First-principles data

[r2SCAN meta-GGA] Sc2TiNbGe2 in P-4m2, Y substituting for Sc, 1 in 8: a = 3.926 Å, cell length c = 7.406 Å, mean dopant–neighbour distance over the 5 closest atoms = 2.895 Å, change in average atomic volume = 1.629 %
[r2SCAN meta-GGA] CsLaMnCl6 in P312, In substituting for Mn, 1 in 6: a = 7.048 Å, cell length c = 7.638 Å, mean dopant–neighbour distance over the 6 closest atoms = 2.763 Å, change in average atomic volume = 0.960 %
[r2SCAN meta-GGA] BiBa₂ in I4/mmm, Sn_{Bi} center, Sn doping level: 10%: a = 5.331 Å, cell length c = 19.20 Å, mean dopant–neighbour distance over the 9 closest atoms = 3.702 Å, change in average atomic volume = 0.302 %
[r2SCAN meta-GGA] Sn₂F₃Cl in P2₁3, S_{Cl} center, 1 out of 4: a = 7.753 Å, mean dopant–neighbour distance over the 15 closest atoms = 3.202 Å, change in average atomic volume = -2.839 %
[DFT (PBEsol)] Co₂Nb in Fd3̄m, Fe_{Nb} center, 1 out of 8: a = 6.615 Å, mean dopant–neighbour distance over the 16 closest atoms = 2.729 Å, change in average atomic volume = -1.353 %
[r2SCAN meta-GGA] Ti₅Si₃ in P6₃/mcm, Pt_{Si} center, 1 out of 12: a = 7.462 Å, cell length c = 5.130 Å, mean dopant–neighbour distance over the 11 closest atoms = 2.731 Å, change in average atomic volume = 0.753 %
[r2SCAN meta-GGA] Cr3Si in Pm-3n: a = 4.472 Å; vs experiment: a = 4.555 Å (A15)
[DFT (PBEsol)] ZrTe₂ in C2/m: a = 11.04 Å, unit-cell edge length b = 3.861 Å, cell length c = 8.386 Å, density ρ = 7.468 g/cm^3, mean NN distance = 2.917 Å, interaxial angle β in the conventional cell = 120.5 °; vs experiment: ZrTe2 (P-3m1): density = 6.38 g/cm³
[r2SCAN meta-GGA] Rb4CdZnSn2 in C2/m, In substituting for Cd, 16.7% In: a = 8.646 Å, unit-cell edge length b = 11.41 Å, cell length c = 6.575 Å, mean dopant–neighbour distance over the 2 closest atoms = 2.767 Å, change in average atomic volume = -0.540 %
[r²SCAN+D3(BJ)] Mo4SSe6Te in P3m1, As substituting for Se (site 2 of 6), 1 in 24: a = 3.314 Å, cell length c = 25.96 Å, mean dopant–neighbour distance over the 3 closest atoms = 2.497 Å, change in average atomic volume = -0.564 %
[r2SCAN meta-GGA] InGa5P6 in R3: a = 6.748 Å, cell length c = 19.26 Å
[HSE06 hybrid DFT] TaLaBa₂O₆ in R3̄, Au_{Ta} center, 1 out of 4: a = 6.116 Å, cell length c = 14.81 Å, mean dopant–neighbour distance over the 6 closest atoms = 1.992 Å, change in average atomic volume = -0.725 %
[r2SCAN meta-GGA] Al₄Co₂TaTi in P4mm, Zn_{Al} center (next to 4 Co and 4 Ti), Zn doping level: 6.25%: a = 3.834 Å, cell length c = 7.809 Å, mean dopant–neighbour distance over the 8 closest atoms = 2.613 Å, change in average atomic volume = -0.223 %
[r2SCAN meta-GGA] Ga₂AgLiS₄ in I4̄, Pb_{Ag} center, 1 out of 4: a = 5.796 Å, cell length c = 10.32 Å, mean dopant–neighbour distance over the 4 closest atoms = 2.801 Å, change in average atomic volume = 4.513 %
[r2SCAN meta-GGA] Mo₃B₂ in P4/mbm, Si_{Mo} center (6-fold site), 1 out of 18: a = 5.985 Å, cell length c = 3.152 Å, mean dopant–neighbour distance over the 6 closest atoms = 2.364 Å, change in average atomic volume = -0.624 %
[DFT (PBEsol)] Zn₂Cd₅Se₃Te₄ in P1: a = 4.369 Å, unit-cell edge length b = 9.775 Å, cell length c = 10.74 Å
[r²SCAN+D3(BJ)] Sb4Se3 in R-3m: a = 4.117 Å, cell length c = 80.86 Å
[r2SCAN meta-GGA] PtBaP₂ in P2/m, Cu_{Pt} center, 1 out of 8: a = 4.628 Å, unit-cell edge length b = 3.917 Å, cell length c = 5.235 Å, mean dopant–neighbour distance over the 4 closest atoms = 2.364 Å, change in average atomic volume = 0.112 %
[r2SCAN meta-GGA] NbTa₇ in I4/mmm, Zr_{Ta} center (site 1 of 3), Zr doping level: 7.14%: a = 4.693 Å, cell length c = 13.30 Å, mean dopant–neighbour distance over the 8 closest atoms = 2.921 Å, change in average atomic volume = 1.501 %
[r2SCAN meta-GGA] BaGaGe in P63/mmc, Si substituting for Ge, 6.25% Si: a = 4.334 Å, cell length c = 20.53 Å, mean dopant–neighbour distance over the 3 closest atoms = 2.483 Å, change in average atomic volume = -0.204 %
[r2SCAN meta-GGA] Sr2Mg4InGe3 in P-4m2: a = 4.574 Å, cell length c = 11.64 Å
[r2SCAN meta-GGA] NbIrIn in P-62m: a = 7.750 Å, cell length c = 2.979 Å, density ρ = 12.86 g/cm^3, mean NN distance = 2.778 Å, shortest nearest-neighbor distance = 2.726 Å
[DFT (PBEsol)] AlGa₅N₅As in P3m1: a = 3.277 Å, cell length c = 16.53 Å
[r2SCAN meta-GGA] NbTaBa₂O₆ in Fm3̄m, Fe_{Ta} center, 1 out of 4: a = 8.196 Å, mean dopant–neighbour distance over the 6 closest atoms = 2.124 Å, change in average atomic volume = -0.008 %
[HSE06 hybrid DFT] tetragonal TiPbO₃ in P4mm: a = 3.812 Å, cell length c = 4.647 Å, density ρ = 7.454 g/cm^3, mean NN distance = 1.970 Å, mean bond length at the Pb site for 8-fold coordination = 2.644 Å; vs experiment: a = 3.9 Å (tetragonal perovskite, ceramic, 300 K, powder XRD), density = 7.9 g/cm³ (single crystal)
[r2SCAN meta-GGA] FeLiCl₄ in I4̄, Cd_{Li} center, 1 out of 5: a = 5.513 Å, cell length c = 10.54 Å, mean dopant–neighbour distance over the 4 closest atoms = 2.497 Å, change in average atomic volume = 1.175 %
[r2SCAN meta-GGA] SnCu₃ in P6₃/mmc, Ca_{Sn} center, 1 out of 6: a = 5.622 Å, cell length c = 4.226 Å, mean dopant–neighbour distance over the 12 closest atoms = 2.905 Å, change in average atomic volume = 3.003 %
[r2SCAN meta-GGA] Pd₅Sr₂P₂ in P4/mmm: a = 4.264 Å, cell length c = 8.878 Å
[HSE06 hybrid DFT] wolframite-type TaInO₄, Ni_{In} center, 1 out of 4: a = 4.761 Å, unit-cell edge length b = 5.746 Å, cell length c = 5.127 Å, mean dopant–neighbour distance over the 6 closest atoms = 2.039 Å, change in average atomic volume = -3.124 %
[r2SCAN meta-GGA] SnAu₃La₃Mg₂ in Amm2, Zn_{Mg} center, 1 out of 8: a = 4.342 Å, unit-cell edge length b = 13.23 Å, cell length c = 7.880 Å, mean dopant–neighbour distance over the 12 closest atoms = 3.233 Å, change in average atomic volume = -0.724 %
[r2SCAN meta-GGA] CuYSrSe₃ in Cmcm, Mn_{Cu} center, 1 out of 6: a = 4.095 Å, unit-cell edge length b = 13.59 Å, cell length c = 10.63 Å, mean dopant–neighbour distance over the 4 closest atoms = 2.506 Å, change in average atomic volume = 0.586 %
[r2SCAN meta-GGA] Al₂AuTi in P4/mmm, Zr_{Ti} center, Zr doping level: 12.5%: a = 4.068 Å, cell length c = 3.851 Å, mean dopant–neighbour distance over the 12 closest atoms = 2.873 Å, change in average atomic volume = 1.379 %